Computed values

the KH2NiPO5(100) surface in Pmn21, orthorhombic (5.5 Å film) was studied in HSE06 hybrid DFT, where its net magnetic moment equals 0.2 μB/atom.

Within PET-MAD-S 1.6 (machine-learned potential), LaLu5N6 in C2/m, monoclinic is found to have a bulk modulus of 155 GPa.

the Cd2SnGeAs4(100) surface in I-42m, tetragonal (8.8 Å film) was studied in r2SCAN meta-GGA, where its surface energy equals 0.7 J/m2.

Within optB88-vdW, NiWO4 in P2/c, monoclinic (remark: not the ground state) is found to have a largest spin moment on one atom of 1.555 μB. In the lab, it shows an ordered moment of 2.25 μB (single crystal, for Ni, single-crystal neutron diffraction).

Within r2SCAN meta-GGA, W substituting for Mo (next to 7 Mo, 6 Nb and 1 V) in NbVMo3 in C2/c (1 in 18) is found to have a density of states within about 0.4 eV of the Fermi level of 0.594 states/eV per atom.

TaIrCoAl in R3m, rhombohedral was studied in MS1, where its largest spin moment on one atom equals 1.651 μB.

Within MACE-MPA-0 (machine-learned potential), Ca3CePd4 in P4/mmm, tetragonal is found to have a volume of 22 Å³/atom.

The point defect Ag_Rh (site 1 of 2) in SrRh2 in P63/mmc, hexagonal (4.17% Ag) was studied in HSE06 hybrid DFT, where its density of states within about 0.4 eV of the Fermi level equals 0.580 states/eV per atom.

Within r2SCAN meta-GGA, the point defect Sn_Pb in K2Pb2O3 in I213, cubic (1 in 8) is found to have a substitution energy of -0.6 eV.

Ta4Co5 in I4/mmm, tetragonal was studied in EAM (force field), where its lowest optical phonon at the zone centre (negative if imaginary) equals 102.8 cm⁻¹.

the SnTe3(100) surface in P4/nmm, tetragonal (8.8 Å film) was studied in PBEsol+D3 (remark: doubtful: the cells may differ in a second way, such as a distortion that only some of them made, so their differences needn't come from the stated change), where its work function equals 4.4 eV.

Ti3Ir2NiGa3 in P-62m, hexagonal was studied in vdW-DF-cx, where its density of states within about 0.2 eV of the Fermi level equals 0.339 states/eV per atom.